Computed values

beta-Zr2N2S, +3% [1-100] uniaxial strain
functional: DFT (LDA)
lattice constant a: 3.640 Å
unit-cell parameter c: 12.54 Å
crystal density: 5.720 g/cm3
average nearest-neighbour interatomic distance: 2.244 Å
shortest Zr–X distance (X in the first shell): 2.115 Å
largest Zr–ligand distance in the first coordination shell: 2.147 Å
experiment: unstrained Zr2N2S (P63/mmc): a = 3.611, c = 12.818 Å (diffraction)

MgRuSn4 in I4/mcm, (001)-plane biaxial strain: +2.4%
functional: DFT-PBE
lattice constant a: 7.015 Å
unit-cell parameter c: 11.26 Å
crystal density: 7.195 g/cm3
average nearest-neighbour interatomic distance: 2.888 Å
shortest Ru–X distance (X in the first shell): 2.815 Å
largest Ru–ligand distance in the first coordination shell: 2.924 Å
experiment: unstrained MgRuSn4 (I4/mcm): a = 6.747, c = 11.181 Å (diffraction)

cubic tin(II) telluride, (0001)-plane biaxial strain: +2.25%
functional: DFT-PBEsol
lattice constant a: 6.337 Å
crystal density: 6.437 g/cm3
average nearest-neighbour interatomic distance: 3.168 Å
shortest Te–X distance (X in the first shell): 3.168 Å
largest Te–ligand distance in the first coordination shell: 3.169 Å
strain along the (0001) plane normal: -2.283 %
experiment: unstrained SnTe (Fm-3m): density 6.44 g/cm³; unstrained SnTe (fcc, Fm-3m): a = 6.313 Å (298 K)

WC-type tantalum mononitride, (0001)-plane biaxial strain: +3%
functional: DFT-PBE
lattice constant a: 3.041 Å
unit-cell parameter c: 2.872 Å
crystal density: 14.08 g/cm3
average nearest-neighbour interatomic distance: 2.268 Å
shortest Ta–X distance (X in the first shell): 2.268 Å
largest Ta–ligand distance in the first coordination shell: 2.268 Å
experiment: unstrained TaN (WC type, P-6m2): a = 2.936, c = 2.886 Å; unstrained TaN (phase not stated): density 13.7 g/cm³

SiGe in P-3m1
functional: DFT-PBE
lattice constant a: 3.944 Å
unit-cell parameter c: 6.516 Å
crystal density: 3.810 g/cm3
average nearest-neighbour interatomic distance: 2.417 Å

4H-silicon carbide, (0001)-plane biaxial strain: -1%
functional: DFT-PBE
lattice constant a: 3.063 Å
unit-cell parameter c: 10.15 Å
crystal density: 3.230 g/cm3
average nearest-neighbour interatomic distance: 1.880 Å
shortest C–X distance (X in the first shell): 1.879 Å
largest C–ligand distance in the first coordination shell: 1.902 Å
experiment: unstrained SiC (4-layer polytype, P63mc): density 3.2 g/cm³ (ceramic, sintered, mixed 4H/6H, powder with 1.69 wt% O); unstrained SiC (4H, P63mc): a = 3.079, c = 10.073 Å

BTO in Amm2, (010)-plane biaxial strain: -4.5%
functional: DFT-PBE
lattice constant a: 3.803 Å
unit cell dimension b: 5.938 Å
unit-cell parameter c: 5.596 Å
crystal density: 6.129 g/cm3
average nearest-neighbour interatomic distance: 2.040 Å
shortest Ba–X distance (X in the first shell): 2.670 Å
experiment: BaTiO3 (Amm2): a = 3.99, b = 5.669, c = 5.682 Å (diffraction, on the paper's own axes); unstrained BaTiO3 (phase not stated): density 6.02 g/cm³ (with 0.45 wt% Fe2O3)

HfSSe in P3m1
functional: rev-vdW-DF2
lattice constant a: 3.673 Å
unit-cell parameter c: 6.005 Å
crystal density: 6.854 g/cm3
average nearest-neighbour interatomic distance: 2.586 Å

Co2Cu in I4/mmm
functional: DFT-PBE
lattice constant a: 2.547 Å
unit-cell parameter c: 10.44 Å
crystal density: 8.896 g/cm3
average nearest-neighbour interatomic distance: 2.448 Å

Ga3AlP2As2 in Cm
functional: DFT-PBE
lattice constant a: 13.18 Å
unit cell dimension b: 3.977 Å
unit-cell parameter c: 6.886 Å
crystal density: 4.186 g/cm3
average nearest-neighbour interatomic distance: 2.411 Å
∠(a, c) of the conventional cell: 100.1 degrees

Hf3ZrSe3STe4 in Cm
functional: PBE+D3(BJ)
lattice constant a: 26.35 Å
unit cell dimension b: 3.778 Å
unit-cell parameter c: 6.551 Å
crystal density: 7.379 g/cm3
average nearest-neighbour interatomic distance: 2.701 Å
∠(a, c) of the conventional cell: 104.0 degrees

CrTaS4 in Cmmm, -0.75% uniaxial strain along [010]
functional: DFT-PBEsol
lattice constant a: 7.994 Å
unit cell dimension b: 8.096 Å
unit-cell parameter c: 3.396 Å
crystal density: 5.457 g/cm3
average nearest-neighbour interatomic distance: 2.332 Å
shortest Cr–X distance (X in the first shell): 2.297 Å

CsCu2Br3 in Cmcm
functional: DFT-PBEsol
lattice constant a: 10.38 Å
unit cell dimension b: 12.67 Å
unit-cell parameter c: 5.226 Å
crystal density: 4.829 g/cm3
average nearest-neighbour interatomic distance: 2.616 Å
shortest Cu–X distance (X in the first shell): 2.397 Å
experiment: a = 9.871, b = 12.348, c = 5.813 Å (diffraction, on the paper's own axes)

RhCu3Al8 in C2, (001)-plane biaxial strain: +2.4%
functional: DFT (LDA)
lattice constant a: 7.781 Å
unit cell dimension b: 6.116 Å
unit-cell parameter c: 7.519 Å
crystal density: 4.838 g/cm3
average nearest-neighbour interatomic distance: 2.474 Å
shortest Al–X distance (X in the first shell): 2.494 Å

Mg2ScTa in Pmm2, (001)-plane biaxial strain: +1.6%
functional: DFT-PBEsol
lattice constant a: 2.948 Å
unit cell dimension b: 5.360 Å
unit-cell parameter c: 5.181 Å
crystal density: 5.569 g/cm3
average nearest-neighbour interatomic distance: 2.928 Å
shortest Sc–X distance (X in the first shell): 2.948 Å

SnGeSe4 in P-3m1
functional: r2SCAN+D3(BJ)
lattice constant a: 3.712 Å
unit-cell parameter c: 12.34 Å
crystal density: 5.718 g/cm3
average nearest-neighbour interatomic distance: 2.638 Å
shortest Se–X distance (X in the first shell): 2.593 Å
largest Se–ligand distance in the first coordination shell: 2.682 Å